According to DFT-HSE06, AlRb3O3 (space group C2/m, No. 12) has a calculated E_gap of 4.3 eV.

According to GW (G₀W₀@r²SCAN), BiRhO3 (space group Pnma) has a calculated E_gap of 1.2 eV. In experiments on it, the band gap is 1.3 eV (powder, diffuse reflectance).